{"formula": "Ag2Al", "sg": "Cmmm, #65", "case": "+0.5% [010] uniaxial strain", "xc": "DFT-PBEsol", "calculated band gap [eV]": 0.00}
{"formula": "K5PtCuO2", "sg": "P4/mmm, #123", "xc": "MACE-MPA-0 (machine-learned potential)", "lowest optical phonon at the zone centre (negative if imaginary) [cm⁻¹]": 16.92}
{"formula": "Sr2CaMgCu4Sb4", "sg": "C2/m", "case": "+0.5% biaxial strain in the (001) plane", "xc": "PET-OMAD-S (machine-learned potential)", "volume [Å³/atom]": 23.0}
{"formula": "beta-acetonitrile (methyl cyanide)", "case": "+4.5% [010] uniaxial strain", "xc": "rVV10", "volume [Å³/atom]": 9.7, "lab value": "unstrained C2H3N (Cmc21): volume 10.74 Å³/atom (206 K, diffraction)"}
{"formula": "Hg2BiSbO6", "sg": "R-3, #148", "xc": "hybrid DFT (HSE06)", "onset of strong absorption (10 per μm) [eV]": 3.069, "reflectance at 589 nm [%]": 18.02, "refractive index at 589 nm": 2.475, "extinction coefficient at 589 nm": 0.000, "refractive index at 193 nm": 2.052, "extinction coefficient at 193 nm": 1.055}
{"formula": "C5H3BrN2O2", "sg": "P1", "case": "at 4 GPa", "xc": "HSE06+D3", "mean electron mass [m_e]": 1.55}
{"formula": "LuLiSn2", "sg": "P4/nmm, #129", "xc": "hybrid DFT (HSE06)", "density of states within about 0.2 eV of the Fermi level [states/eV per atom]": 0.444, "shear modulus (Hill average) [GPa]": 33.68, "Young's modulus (Hill average) [GPa]": 83.18, "elastic constant C11 [GPa]": 103.6, "elastic constant C12 [GPa]": 54.33, "elastic constant C13 [GPa]": 28.70}
{"formula": "Rb4KNaBi2", "sg": "P-6m2, #187", "xc": "PET-OMAD-S (machine-learned potential)", "lowest optical phonon at the zone centre (negative if imaginary) [cm⁻¹]": 28.76}
{"formula": "CoNiSi2", "sg": "P21/m, #11", "xc": "optB88-vdW", "density of states within about 0.2 eV of the Fermi level [states/eV per atom]": 0.370, "spin polarisation near the Fermi level [%]": -26.64, "largest spin moment on one atom [μB]": 0.328}
{"formula": "ZrPtS4", "sg": "P2/m", "case": "-1% uniaxial strain along [001]", "xc": "PET-OMat-S+D3(BJ) (machine-learned potential)", "volume [Å³/atom]": 19.8}
{"formula": "CrPd3", "sg": "I4/mmm", "case": "-1.6% biaxial strain in the (001) plane", "xc": "WC", "density of states within about 0.2 eV of the Fermi level [states/eV per atom]": 1.278, "spin polarisation near the Fermi level [%]": 54.89, "largest spin moment on one atom [μB]": 2.618}
{"formula": "BaGd2O4", "sg": "Pnma, #62", "xc": "PBE+U", "largest spin moment on one atom [μB]": 6.840}
{"formula": "Pb4Cu4TeSSe4", "sg": "P-1, #2", "case": "+1.2% biaxial strain parallel to (100)", "xc": "DFT (r2SCAN)", "calculated smallest direct gap [eV]": 0.299}
{"formula": "Cd3Zn2Se4Te", "sg": "Imm2", "xc": "PBE0-1/3", "calculated band gap [eV]": 2.43}
{"formula": "Ti3V3MoNi", "sg": "R-3", "xc": "hybrid DFT (HSE06)", "energy of formation [eV/atom]": -0.01}
{"formula": "PdAgB2F8", "sg": "P-3m1, #164", "xc": "DFT-PBEsol", "density of states within about 0.4 eV of the Fermi level [states/eV per atom]": 0.644}
{"formula": "InAl6P2As5", "sg": "Imm2, #44", "xc": "PET-OMAD-S (machine-learned potential)", "elastic Debye temperature [K]": 362.6}
{"formula": "KNbO3 (potassium niobium oxide)", "sg": "Pm-3m, #221", "case": "+3% [001] uniaxial strain", "xc": "DFT (r2SCAN)", "remark": "doubtful: two programs disagree under PBEsol", "extinction coefficient at 193 nm": 0.612}
{"formula": "LuCo", "sg": "R-3m, #166", "xc": "PBEsol+SOC", "density of states within about 0.2 eV of the Fermi level [states/eV per atom]": 1.052, "largest spin moment on one atom [μB]": 0.821, "largest orbital moment on one atom, in size [μB]": 0.064}
{"formula": "V2O5 (vanadia)", "sg": "P-1, #2", "xc": "rVV10", "remark": "doubtful", "hole mass (harmonic mean over directions) [m_e]": 2.874}
{"formula": "Rb3CsAg2Bi2", "sg": "Pm, #6", "xc": "DFT-PBEsol", "elastic Debye temperature [K]": 106.0}
{"formula": "LaCsSe2", "sg": "R-3m, #166", "xc": "HISS", "calculated band gap [eV]": 3.22}
{"formula": "WRuCu", "sg": "I4mm, #107", "case": "+1% biaxial strain parallel to (110)", "xc": "MACE-MPA-0 (machine-learned potential)", "volume [Å³/atom]": 13.9}
{"formula": "NaIn3As2Se2", "sg": "P-4m2, #115", "xc": "PET-MAD-S 1.6 (machine-learned potential)", "bulk modulus [GPa]": 40}
{"formula": "3C-barium ruthenate", "xc": "PBEsol+DMFT", "calculated band gap [eV]": 0.00}
{"formula": "Sn2Cd2SeTe3", "sg": "C2/m, #12", "xc": "PET-MAD-S 1.6 (machine-learned potential)", "shear modulus (Hill average) [GPa]": 21.88, "Young's modulus (Hill average) [GPa]": 56.56, "Poisson's ratio (Hill average)": 0.293, "longitudinal speed of sound in a polycrystal [km/s]": 3.357, "transverse speed of sound in a polycrystal [km/s]": 1.818, "elastic Debye temperature [K]": 196.6}
{"formula": "WTiS2Se2", "sg": "P-6m2, #187", "case": "+2.4% biaxial strain parallel to (0001)", "xc": "LDA (VWN)", "remark": "doubtful: the average over energy may be far from the value at the Fermi level itself, and can even change the other way", "density of states within about 0.2 eV of the Fermi level [states/eV per atom]": 0.489}
{"formula": "Al2BP2As", "sg": "I-4m2, #119", "xc": "DFT-PBEsol", "elastic Debye temperature [K]": 524.1}
{"formula": "AgBi2F8", "sg": "C2/m, #12", "case": "external pressure of 10 GPa", "xc": "mBEEF", "calculated band gap [eV]": 0.00}
{"formula": "C3H5ClN2Se", "sg": "P21/c, #14", "xc": "HSE06+D3", "calculated smallest direct gap [eV]": 5.176}
{"formula": "C2H4Sb4", "sg": "Cc, #9", "xc": "MS-B86bl", "remark": "doubtful: it includes the strain energy of another functional's geometry", "energy of formation [eV/atom]": 0.21}
{"formula": "silicon-I", "xc": "DFT (r2SCAN)", "lattice constant a [Å]": 5.440, "density [g/cm³]": 2.318, "mean distance to the nearest neighbour [Å]": 2.356, "lab value": "a = 5.43 Å (face-centred cubic), density 2.33 g/cm³ (cubic, 298 K)"}